DFT results

When Ag₃AlF₈ (C222) ([100] axis strained uniaxially by -1%) is calculated with PBEsol, the volume per atom is 15 Å^3/atom.

When In4SeS3 (Cm) is calculated with r²SCAN0, the calculated smallest valence-to-conduction band gap at the same k-point is 2.272 eV.

We ran MS-B86bl on TiMo₄In (F4̄3m) and found that its D(E) averaged from about 0.2 eV below to about 0.2 eV above EF is 0.853 states/eV per atom.

We ran PBEsol on Lu₄ZrSn₃O₁₄ (R3̄m) (using the Lu₄Sn₃GeO₁₄ cell parameters) and found that its electron effective mass m* is 0.39 m0.

We ran HSEsol on PdAu₅Zn₄ (Cmmm) and found that its volume per atom is 15 Å^3/atom.

When Mo2CrRhN (P4/mmm) is calculated with MACE-MPA-0 (machine-learned potential), the bulk modulus B is 254 GPa.

When TaV2 (Cmmm) (+1.6% uniaxial strain along [100]) is calculated with PBEsol, the D(E) averaged from about 0.2 eV below to about 0.2 eV above EF is 1.612 states/eV per atom, the E(ε) − E(0) is 1.549 meV per atom and the uniaxial stress (+ tensile, − compressive) is 1.937 GPa.

When ZrSnMoO₆ (Cm) is calculated with rMS-RPBEl, the total magnetic moment per atom is 0.2 μ_B/atom.

We ran LDA on Nb8Co4SnSb3 (Cm) (-3.6% biaxial strain in the (100) plane) and found that its D(E) averaged from about 0.4 eV below to about 0.4 eV above EF is 0.899 states/eV per atom.

When CrMoC₂ (P6̄m2) is calculated with PBEsol, the Debye temperature from elastic constants is 887.9 K.

When Zr₃Ti₂VCu₂ (C2) is calculated with PBEsol, the formation enthalpy is 0.0 eV atom⁻¹.

When Dy3Ag3Si2Ge (P-62m) is calculated with HISS, the D(E) averaged from about 0.2 eV below to about 0.2 eV above EF is 0.098 states/eV per atom, the DOS spin polarization near EF is 9.03 % and the maximum spin magnetic moment on a single atom is 5.046 μB.

When GaCu₂Ag (P4/mmm) is calculated with PBEsol, the Debye temperature from elastic constants is 242.8 K.

We ran PBEsol on CeCo2Ga2 (I4/mmm) and found that its volume per atom is 16 Å^3/atom.

We ran PBEsol on TiAl₃N₄ (Pm3̄m) and found that its volume per atom is 9 Å^3/atom.

We ran rev-vdW-DF2 on Ge₂SeTe (Pmn2₁) ((010) plane strained biaxially by +1.2%) and found that its calculated smallest valence-to-conduction band gap at the same k-point is 0.491 eV.

When Ga₂SeS (P2/m) ([010] axis strained uniaxially by -1%) is calculated with AK13, the calculated smallest valence-to-conduction band gap at the same k-point is 2.289 eV.

We ran MS2 on WMo3S2Te6 (Imm2) (+1.5% biaxial strain in the (010) plane) and found that its electron effective mass m* is 0.58 m0.

We ran HSEsol+SOC on W₂Ru₅Ni (Amm2) and found that its D(E) averaged from about 0.2 eV below to about 0.2 eV above EF is 0.407 states/eV per atom.

When Zn₇CuO₈ (P4/mmm) ((110) plane strained biaxially by +2%) is calculated with HSE06, the total magnetic moment per atom is 0.1 μ_B/atom.

We ran PBEsol on SrCrO₂ (P4/mmm) (using the SrCuO₂ cell parameters) and found that its bulk modulus B is 125 GPa.

We ran r2SCAN on BeHg₃SeTe₃ (Amm2) (remark: doubtful: the gap is so narrow that the bands may be crossed or inverted) and found that its calculated smallest valence-to-conduction band gap at the same k-point is 0.042 eV.

When C₁₄H₁₀Al₂Cl₄O₄ (P1̄) is calculated with LDA (remark: doubtful: it includes the strain energy of another functional's geometry), the formation enthalpy is -0.7 eV atom⁻¹.

When CsRbTeSe (P3m1) is calculated with PBEsol, the electron effective mass m* is 0.23 m0.

When C₁₂H₁₆CdN₂O₈ (C2/m) (external pressure of 4.5 GPa) is calculated with HSE06+D3(BJ), the calculated band gap is 4.5 eV.

We ran PBEsol+SOC on TiMnIrRu (P4₂/mmc) and found that its total magnetic moment per atom is 1.0 μ_B/atom.

When Hf₂Co₂Ag (P4/mbm) is calculated with AM05, the formation enthalpy is -0.3 eV atom⁻¹.

We ran N12 on Cd₄MnS₄Se (I4̄) (ferromagnetic (110) planes stacked antiferromagnetically) and found that its total magnetic moment per atom is 0.0 μ_B/atom.

We ran PBEsol on MgMn₂Al₅ (I4/mmm) and found that its total magnetic moment per atom is 0.0 μ_B/atom.

When BiAs₇S₁₂ (Pm) is calculated with HSE06+D3(BJ), the calculated smallest valence-to-conduction band gap at the same k-point is 1.662 eV and the harmonic mean of the directional hole effective masses is 0.952 m0.

We ran PET-OMat-S (machine-learned potential) on Al₅HfN₆ (C2/m) and found that its bulk modulus B is 222 GPa.

We ran HSE06+D3 on C₄H₅ClN₂O₄ (P2₁/c) (external pressure of 3 GPa) and found that its volume per atom is 9 Å^3/atom. Measurements on C4H5ClN2O4 (P21/c) at ambient pressure find a volume of 10.63 Å³/atom (294 K, diffraction).